Calculated properties

According to PBE+D3(BJ), AsTaBr8 [P2/m] has a ΔEf of -0.85 eV/atom.
At the r²SCAN+rVV10 level, monoclinic ordered Sn₀.₅Ge₀.₅S₀.₂₅Se₀.₇₅ [Pm] shows an a-axis length of 9.071 Å, a lattice parameter b of 3.916 Å, a lattice parameter c of 11.18 Å, a volumetric mass density of 5.450 g/cm^3, an average distance from each atom to its closest neighbor of 2.581 Å and a lattice parameter β (conventional cell) of 90.04 deg.
According to revPBE, Rh2Ni3Al10 [P4/mmm] (+3% biaxial strain in the (001) plane) has an electronic DOS in a window of about ±0.4 eV centered on the Fermi energy of 0.408 states/eV per atom.
At the rVV10 level, orthorhombic ordered HgS₀.₅Se₀.₅ [Amm2] shows an electronic DOS in a window of about ±0.2 eV centered on the Fermi energy of 0.397 states/eV per atom and a ⟨vF⟩ of 5.318 10⁵ m/s.
At the DFT (PBE) level, monoclinic Sn₅Si₇ [Cm] (remark: doubtful: the gap is so narrow that the bands may be inverted) shows a hole effective mass mh* harmonically averaged over directions of 0.123 m0.
According to SevenNet-l3i5 (machine-learned potential), trigonal Al₃NPAs [P3m1] (remark: without LO-TO splitting) has a maximum zone-center phonon frequency (no LO-TO splitting) of 723 1/cm.
At the GW (G0W0 from PBE) level, laurite (RuS₂) shows a calculated minimum direct energy gap of 0.784 eV. Experimentally, it has a smallest direct gap of 1.85 eV.
According to revPBE, hexagonal SrAu₅ [P6/mmm] has a calculated electronic band gap of 0.00 eV.
At the DFT (PBEsol) level, Mg3ZnO4 [P4/mmm] shows a calculated electronic band gap of 2.55 eV.
At the DFT (PBEsol) level, Be4SeTe3 [P-4m2] (remark: without LO-TO splitting) shows a maximum zone-center phonon frequency (no LO-TO splitting) of 556 1/cm.
According to DFT (PBEsol), cubic BaSnO₃ (+1.2% biaxial strain parallel to (110)) has a volume of 14.4 Å3/atom. When unstrained BaSnO3 (Pm-3m) is measured, the volume is 13.87 Å³/atom (diffraction).
According to DFT (PBE), ErS [Fm-3m] (+1.2% uniaxial strain along [001]) (remark: not the ground state) has a volumetric mass density of 7.581 g/cm^3, an average distance from each atom to its closest neighbor of 2.783 Å, a shortest S–neighbor distance in the first coordination shell of 2.783 Å, a longest S–neighbour distance in the first coordination sphere of 2.818 Å and a mean strain normal to the load axis of -0.069 %. Experiment gives unstrained ErS (Fm-3m) a density of 8.38 g/cm³.
According to LAK, cubic ordered K₀.₅Na₀.₅ZnF₃ [Fm-3m] (+3% uniaxial deformation along [001], cell otherwise fixed) has a conduction-band effective mass of 0.46 m0.
According to DFT (PBE), Cd4SSeTe2 [Pm] (-0.5% uniaxial strain along [010]) (remark: doubtful: the gap is so narrow that the bands may be crossed or inverted) has a calculated minimum direct energy gap of 0.109 eV.
At the DFT (PBE) level, tetragonal LaCu₂Sn₂ [P4/nmm] (under uniaxial strain of +4.5% in the [001] direction) shows a total energy per atom referenced to zero strain of 9.540 meV/atom and a uniaxial stress σ (positive in tension) of 3.166 GPa.
At the DFT (PBEsol) level, rhombohedral Li₄Au₂GaPb [R3m] (-2% biaxial strain parallel to (10-10)) shows an electronic DOS in a window of about ±0.2 eV centered on the Fermi energy of 0.279 states/eV per atom.